Compound  Symmetry  System  Functional  Volume [Å³ per atom]  experiment
ordered Na0.5Li1.5SrS2  P4/nmm  -  r2SCAN+rVV10  21  -
Ta3Mo4C3  I4/mmm  without spin polarization  r2SCAN meta-GGA  13  -
TaMo2MnC2  Pc  -  r2SCAN meta-GGA  12  -
LaMnSi2  Cmcm  -  r2SCAN meta-GGA  20  volume = 18.86 Å³/atom (293 K, diffraction)
C2O4N4S3  C2/c  -  HSE06+D3  15  volume = 15.61 Å³/atom (293 K, diffraction)
Na2MnN2  Ibam  -  r2SCAN meta-GGA  13  -
Th3As4  I-43d  no spin  r2SCAN+rVV10  25  -
CoSn2Si2  P-3m1  -  r2SCAN meta-GGA  22  -
FeScSe3  Cmc21  -  r2SCAN+rVV10  24  -
MoOBr2  Immm  -  r2SCAN+rVV10  22  -
CaLaThB3N6  P-1  -  r2SCAN+rVV10  12  -
FeScTaO5  P21/c  -  r2SCAN+U  11  -